Formula; Symmetry; System; Functional; Remark; Result; experimental value
BeAu2Br4; I-42m; -; r2SCAN; -; enthalpy of formation -0.5 eV per atom; -
Mg4Sb5As3; No. 1; -; PET-OMat-S (machine-learned potential); -; enthalpy of formation -0.2 eV per atom; -
CaAu2Si; No. 166; -; HSE12s; -; "density of electronic states g(E) within roughly 0.2 eV on either side of the Fermi level 0.354 states/eV per atom; average Fermi velocity 8.654 10⁵ m/s"; -
LaMnAsO6; No. 149; -; PET-OMat-S (machine-learned potential); -; lowest optical phonon frequency at Γ (imaginary shown as negative) 107.8 cm^-1; -
Cu2GeS3 (copper germanium sulphide); No. 157; -; r2SCAN; -; atomic volume 18 A^3/atom; -
In3AlAs3Sb; No. 160; -; PET-MAD-S 1.6 (machine-learned potential); -; "second-order elastic constant C44 22.53 GPa; ν (Hill average) 0.303; empirically predicted hardness H_V 3.710 GPa; longitudinal sound velocity v_l (polycrystalline) 4.080 km s⁻¹; S-wave velocity of the polycrystalline material 2.168 km s⁻¹; θ_D from elastic constants 236.1 K"; -
TiTa2Nb3; P4/mmm; -3% uniaxial strain along [110]; PBEsol; -; lowest optical phonon frequency at Γ (imaginary shown as negative) 50.14 cm^-1; -
RhCuAl6; No. 225; -; PBEsol; without LO-TO splitting; highest phonon wavenumber at q = 0 (without LO–TO splitting) 404 cm^-1; -
Bi2O2Se; I4/mmm; -1.5% biaxial strain in the (110) plane; SCAN+rVV10; -; "energy difference ΔE with respect to the unstrained lattice 5.119 meV atom⁻¹; mean in-plane stress σ_∥ (positive = tensile) -2.831 GPa"; -
YCu4Zn2; No. 139; -; PBEsol; -; atomic volume 14 A^3/atom; -
wurtzite carborundum; -; under uniaxial strain of -0.5% in the [11-20] direction; PBEsol+D3; -; atomic volume 10 A^3/atom; unstrained SiC (P63mc): volume 10.34 Å³/atom (diffraction)
Sn3SiGe3C3; No. 8; -; MACE-MPA-0 (machine-learned potential); doubtful: the cell and its end members may not have kept one structure; E_mix (ref. Sn3Si4C3 and Sn3Ge4C3, both Cm) 60.86 meV atom⁻¹; -
PbCdSSe; No. 186; -; HSE06; -; enthalpy of formation -0.6 eV per atom; -
InSnF5; No. 71; biaxial ε_∥ = +1.5%, (001) plane; PBEsol; -; "energy difference ΔE with respect to the unstrained lattice 2.640 meV atom⁻¹; mean in-plane stress σ_∥ (positive = tensile) 1.321 GPa"; -
La3Al4Ge2; No. 189; -; LAK; -; atomic volume 24 A^3/atom; -
Sc2HfZn6; P6/mmm; -; optB88-vdW; -; density of electronic states g(E) within roughly 0.2 eV on either side of the Fermi level 0.741 states/eV per atom; -
C11b Cr2Al; -; +1.6% (110) biaxial strain, out-of-plane dimension fixed; optB88-vdW; -; computed bandgap energy 0.0 eV; -
Al4AsSb3; No. 25; -; HSE06; -; highest Γ-point phonon frequency of the simulation cell 356.9 cm^-1; -
Ca2LaNi; No. 99; -; PET-OMat-S (machine-learned potential); -; B_0 29 GPa; -
Ni4SnSiO8; F-43m; at 2 GPa; LDA+U; -; atomic volume 10 A^3/atom; -
SrPt2Hg3; No. 191; -; r2SCAN; -; computed bandgap energy 0.0 eV; -
Al3B2As5; No. 160; biaxial ε_∥ = -2.4%, (10-10) plane; PBEsol; -; "energy difference ΔE with respect to the unstrained lattice 13.87 meV atom⁻¹; mean in-plane stress σ_∥ (positive = tensile) -4.992 GPa"; -
NiCuBi2; No. 164; -; PET-OMat-S (machine-learned potential); -; B_0 75 GPa; -
GeBr4 (germanium(IV) bromide); No. 121; -; HSE06+D3; -; "density 3.341 g/cc; average nearest-neighbor distance 2.277 Å; lattice constant a 5.987 Å; cell parameter along the c axis 10.88 Å; mean distance d_avg of the 4 nearest atoms from the Ge site 2.277 Å"; -